Calculations on pyrochlore Lu2Ti2O7 (space group Fd-3m) (-0.5% uniaxial strain along [001]) with PBEsol yield a mean electronic relative permittivity of 6.092, a long-wavelength refractive index (mean over directions) of 2.468 and a birefringence (extraordinary less ordinary index) of -0.006. With r2SCAN+D3(BJ)-ATM, we obtain for CaSb2O6 (space group C2/m) a mean electronic relative permittivity of 3.474 and a long-wavelength refractive index (mean over directions) of 1.864. With LDA, we obtain for NaLaRuH6 (space group F-43m) a mean electronic relative permittivity of 5.543, a long-wavelength refractive index (mean over directions) of 2.354 and a birefringence (extraordinary less ordinary index) of 0.000. Calculations on ordered ZnS0.8Te0.2 (space group Imm2) with r²SCAN yield a mean electronic relative permittivity of 5.987 and a long-wavelength refractive index (mean over directions) of 2.447. With HLE16, we obtain for Sc2SnGeO7 (space group Cm) a mean electronic relative permittivity of 3.533 and a long-wavelength refractive index (mean over directions) of 1.879. Calculations on MgHg2Te3 (space group Cmc2_1) with r2SCAN+D4 (remark: doubtful) yield a mean electronic relative permittivity of 8.800 and a long-wavelength refractive index (mean over directions) of 2.967. Calculations on MgCdSi2P4 (space group I-4) with r2SCAN+D3(BJ)-ATM yield a mean electronic relative permittivity of 8.636 and a long-wavelength refractive index (mean over directions) of 2.939. Calculations on Sc2InYN4 (space group Cmmm) with PBEsol (remark: doubtful: two programs disagree under PBEsol) yield a mean electronic relative permittivity of 10.06 and a long-wavelength refractive index (mean over directions) of 3.171. With r2SCAN+D3(BJ)-ATM, we obtain for Mg2ZrS4 (space group C2/m) a mean electronic relative permittivity of 5.731 and a long-wavelength refractive index (mean over directions) of 2.394. Calculations on BiInS3 (space group R-3) with r²SCAN yield a mean electronic relative permittivity of 9.773 and a long-wavelength refractive index (mean over directions) of 3.126. With PBEsol, we obtain for ordered FrNaTe0.5Se0.5 (space group Imma) a mean electronic relative permittivity of 4.717 and a long-wavelength refractive index (mean over directions) of 2.172. Calculations on Ca2SnF8 (space group C2/m) with r2SCAN+D3(BJ)-ATM yield a mean electronic relative permittivity of 2.172 and a long-wavelength refractive index (mean over directions) of 1.474. With r2SCAN+D3(BJ)-ATM, we obtain for GeO2 (space group Pa-3) a mean electronic relative permittivity of 4.830, a long-wavelength refractive index (mean over directions) of 2.198 and a birefringence (extraordinary less ordinary index) of 0.000. As measured, GeO2 (P42/mnm) has an electronic permittivity of 4.1 (in the basal plane). As measured, GeO2 (amorphous) has a refractive index of 1.607 (at 589 nm). As measured, GeO2 (hexagonal, P3121) has a size of the birefringence of 0.04. Calculations on CdAsS2Br (space group C2/m) with r²SCAN (remark: doubtful) yield a mean electronic relative permittivity of 7.329 and a long-wavelength refractive index (mean over directions) of 2.707. With PBEsol, we obtain for YCuTeS (space group Cm) (remark: doubtful) a mean electronic relative permittivity of 12.07 and a long-wavelength refractive index (mean over directions) of 3.474. Calculations on CsZn2BO3Cl2 (space group R32) with r2SCAN+D3(BJ) yield a mean electronic relative permittivity of 2.437, a long-wavelength refractive index (mean over directions) of 1.561 and a birefringence (extraordinary less ordinary index) of 0.001.